{"compound": "Co3NiAl4", "space_group": "P4/mmm", "system": "neutral missing nickel atom, calculated in a cell of 32 atoms", "method": "PBEsol+U", "D(E) averaged from about 0.4 eV below to about 0.4 eV above EF [states/eV per atom]": 0.365, "spin polarization near EF [%]": 3.97, "cell spin magnetic moment [Bohr magnetons]": 7.627, "largest local magnetic moment (spin contribution) [Bohr magnetons]": 1.188}
{"compound": "WAl5", "space_group": "P6322", "system": "Ru substituting for Al (site 1 of 3), 1 in 40", "method": "r2SCAN+SOC", "D(E) averaged from about 0.4 eV below to about 0.4 eV above EF [states/eV per atom]": 0.283}
{"compound": "Mg3Ir2RhGa3", "space_group": "P-62m", "system": "(10-10) surface plane, film 6.3 angstroms in thickness", "method": "DFT (r2SCAN)", "electron work function [eV]": 4.3}
{"compound": "Ca2YAu3", "space_group": "Cmmm", "system": "(010) surface plane, film 22.8 angstroms in thickness", "method": "DFT (LDA)", "electron work function [eV]": 3.2}
{"compound": "ZrCoPt2", "system": "slab model of the (100) surface, ~8 Å slab cut parallel to the {110} planes of the tetragonal parent structure", "method": "DFT (r2SCAN)", "net magnetic moment μ [Bohr magnetons per atom]": 0.4}
{"compound": "Zr3TaC2N2", "space_group": "R-3m", "system": "neutral missing carbon atom, calculated in a cell of 32 atoms", "method": "hybrid DFT (HSE06)", "D(E) averaged from about 0.4 eV below to about 0.4 eV above EF [states/eV per atom]": 0.251}
{"compound": "Co2Ge", "space_group": "Pnma", "method": "DFT (r2SCAN)", "a [Å]": 4.986, "b-axis lattice constant [Å]": 3.821, "unit-cell edge length c [Å]": 7.145, "density [g/cm³]": 9.295, "mean nearest-neighbor separation [Å]": 2.359, "separation of the closest pair of atoms [Å]": 2.334, "experiment": "a = 5.02, b = 3.82, c = 7.26 Å (orthorhombic Co2Si-type, XRD, on the paper's own axes); Co2Ge (hexagonal, P63/mmc): density = 8.91 g/cm³ (theoretical)"}
{"compound": "SrCa7N4H4", "space_group": "R3m", "method": "DFT (PBEsol)", "volume per atom [A^3/atom]": 16}
{"compound": "LaZnNiGe2", "space_group": "I-4m2", "system": "(100) surface plane, film 4.1 angstroms in thickness", "method": "DFT (LDA)", "remark": "doubtful", "electron work function [eV]": 4.0}
{"compound": "Cs3PdH5", "space_group": "P4/mbm", "system": "neutral missing cesium atom (10-fold site), calculated in a cell of 36 atoms", "method": "DFT (r2SCAN)", "largest local magnetic moment (spin contribution) [Bohr magnetons]": 0.237}
{"compound": "GaAl3N4", "space_group": "I-42m", "method": "hybrid DFT (HSE06)", "calculated largest Eg near the Fermi energy [eV]": 4.606, "calculated E_gap (HOMO-LUMO) [eV]": 4.606, "experiment": "Al0.75Ga0.25N (alloy, wurtzite, P63mc): band gap = 5.25 eV (film, 300 K, deep-UV photoluminescence)"}
{"compound": "CaMnF6", "space_group": "C2/m", "method": "r2SCAN+rVV10", "remark": "doubtful: it relaxed to a cell whose proportions differ from the given one's by over 8%", "E_f [eV/atom]": -3.3}
{"compound": "SrPdAgGe2", "space_group": "I-4m2", "system": "indium incorporated on the palladium sublattice, 1 in every 5 substituted", "method": "r2SCAN+rVV10", "D(E) averaged from about 0.4 eV below to about 0.4 eV above EF [states/eV per atom]": 0.375}
{"compound": "In4GaB3Sb8", "space_group": "P3m1", "method": "r2SCAN+rVV10", "remark": "doubtful: it includes the strain energy of another functional's geometry", "mixing energy relative to InBSb2 and InGaSb2 in the P3m1 structure [meV atom⁻¹]": 1.352}
{"compound": "1T-PtSe2", "space_group": "P-3m1", "system": "Sb substituting for Pt, 1 in 9", "method": "rev-vdW-DF2", "D(E) averaged from about 0.4 eV below to about 0.4 eV above EF [states/eV per atom]": 0.312}
{"compound": "Ag9ZnIn2", "space_group": "P4/mmm", "system": "neutral In-on-Ag antisite (site 3 of 4), 24-atom cell", "method": "HSE03", "D(E) averaged from about 0.4 eV below to about 0.4 eV above EF [states/eV per atom]": 0.245}
{"compound": "HfGe2", "space_group": "P6222", "method": "DFT (PBEsol)", "E_f [eV/atom]": -0.5}
{"compound": "Mn5Fe3", "space_group": "Cmmm", "system": "aluminum incorporated on the iron sublattice (next to 4 Fe and 8 Mn), 1 in every 12 substituted", "method": "DFT (PBEsol)", "remark": "doubtful", "ΔE_sub [eV]": -0.5}
{"compound": "BaPd5", "space_group": "P6/mmm", "system": "cadmium incorporated on the palladium sublattice (6-fold site), 1 in every 30 substituted", "method": "DFT (r2SCAN)", "a [Å]": 5.564, "unit-cell edge length c [Å]": 4.361, "mean dopant–neighbour distance over the 6 closest atoms [Å]": 2.738, "change in average atomic volume [%]": 0.869}
{"compound": "Sc2SbBi", "space_group": "R-3m", "method": "DFT (r2SCAN)", "D(E) averaged from about 0.4 eV below to about 0.4 eV above EF [states/eV per atom]": 0.174}
{"compound": "ScHf3N2", "space_group": "P-3m1", "method": "SG4", "D(E) averaged from about 0.4 eV below to about 0.4 eV above EF [states/eV per atom]": 0.716}
{"compound": "Hg2Zn2SeTe3", "space_group": "P1", "method": "Stillinger-Weber (force field)", "volume per atom [A^3/atom]": 30}
{"compound": "anti-Ruddlesden–Popper Ca4As2O", "space_group": "I4/mmm", "method": "DFT (r2SCAN)", "volume per atom [A^3/atom]": 23}
{"compound": "Y3CuGa2Al3", "space_group": "P-62m", "system": "(10-10) surface plane, film 12.0 angstroms in thickness", "method": "DFT (PBEsol)", "electron work function [eV]": 3.3}